{"compound": "NbCu3", "space_group": "I4/mmm", "method": "HSE06", "N(E) within ~0.2 eV of E_F [states/eV per atom]": 0.240, "average v_F [10⁵ m/s]": 5.788}
{"compound": "AlCuPtNi", "space_group": "Pmmm", "system": "on the lattice of AgPtCuAl", "method": "PBEsol", "N(E) within ~0.2 eV of E_F [states/eV per atom]": 0.294, "average v_F [10⁵ m/s]": 4.054, "maximum local spin moment [Bohr magnetons]": 0.000}
{"compound": "Ta2VSi2Ge", "space_group": "Cmmm", "method": "LDA", "N(E) within ~0.2 eV of E_F [states/eV per atom]": 0.555}
{"compound": "V2B3", "space_group": "Cmcm", "system": "+3% uniaxial strain along [100], other dimensions held", "method": "PBEsol", "N(E) within ~0.2 eV of E_F [states/eV per atom]": 0.412, "E(ε) − E(0) [meV atom⁻¹]": 11.27, "axial stress under uniaxial loading (tensile positive) [GPa]": 14.25}
{"compound": "PbVMg", "space_group": "P4/nmm", "system": "at 4 GPa", "method": "r2SCAN", "N(E) within ~0.2 eV of E_F [states/eV per atom]": 0.586}
{"compound": "HfZrNi4B4", "space_group": "Cmmm", "system": "+2.4% shear strain between [001] and [010]", "method": "GAM", "N(E) within ~0.2 eV of E_F [states/eV per atom]": 0.537, "E(ε) − E(0) [meV atom⁻¹]": 3.962, "shear stress τ [GPa]": 5.345}
{"compound": "Sn2SiGe3", "space_group": "Cm", "method": "PBEsol", "N(E) within ~0.2 eV of E_F [states/eV per atom]": 0.028, "G_Hill [GPa]": 38.01, "VRH-averaged elastic modulus E [GPa]": 94.08, "ν_H": 0.238, "H_V (empirical estimate) [GPa]": 5.739, "polycrystalline longitudinal elastic wave velocity v_l [km s⁻¹]": 4.628}
{"compound": "PbGe2", "space_group": "Imm2", "system": "on the lattice of SnGe2", "method": "optB88-vdW", "N(E) within ~0.2 eV of E_F [states/eV per atom]": 0.144}
{"compound": "Al2ZnZr", "space_group": "P4/mmm", "system": "on the lattice of ZrAuAl2", "method": "r2SCAN", "N(E) within ~0.2 eV of E_F [states/eV per atom]": 0.240}
{"compound": "NbZrGe2Sb2", "space_group": "P4mm", "system": "-3% biaxial strain in the (001) plane", "method": "mBEEF", "N(E) within ~0.2 eV of E_F [states/eV per atom]": 0.237, "E(ε) − E(0) [meV atom⁻¹]": 27.68, "direction-averaged in-plane stress σ_ip (positive for tension) [GPa]": -7.018}
{"compound": "PtCo", "space_group": "P4/nmm", "system": "on the lattice of RuPt", "method": "r2SCAN", "N(E) within ~0.2 eV of E_F [states/eV per atom]": 0.799, "average v_F [10⁵ m/s]": 4.387, "degree of spin polarisation around E_F [%]": -57.01, "maximum local spin moment [Bohr magnetons]": 2.154, "expt.": "PtCo (P4/mmm): ordered moment 1.7 μB (for Co, on a powder)"}
{"compound": "Pd3In", "space_group": "Pm-3m", "system": "+1.6% uniaxial strain along [110]", "method": "PBEsol", "N(E) within ~0.2 eV of E_F [states/eV per atom]": 0.823, "average v_F [10⁵ m/s]": 3.534, "E(ε) − E(0) [meV atom⁻¹]": 1.335, "axial stress under uniaxial loading (tensile positive) [GPa]": 1.723}
{"compound": "Al2CuAg3", "space_group": "P3m1", "method": "r2SCAN", "N(E) within ~0.2 eV of E_F [states/eV per atom]": 0.247}
{"compound": "Cd3RuFe2", "space_group": "P4/mmm", "method": "r2SCAN", "N(E) within ~0.2 eV of E_F [states/eV per atom]": 0.524, "degree of spin polarisation around E_F [%]": -44.43, "maximum local spin moment [Bohr magnetons]": 2.979}
{"compound": "Al3CuAg2W2", "space_group": "P4mm", "method": "HSE06", "N(E) within ~0.2 eV of E_F [states/eV per atom]": 0.352}
{"compound": "Zr2HfY", "space_group": "P4/mmm", "method": "r2SCAN", "N(E) within ~0.2 eV of E_F [states/eV per atom]": 1.599, "average v_F [10⁵ m/s]": 3.249, "direction-averaged ω_p [eV]": 5.047, "intraband plasma frequency ω_p (E ∥ ab) [eV]": 5.167, "Drude plasma energy ħω_p along the c axis [eV]": 4.797, "directionally averaged resistivity–mean free path product [10⁻¹⁶ Ω m²]": 7.797}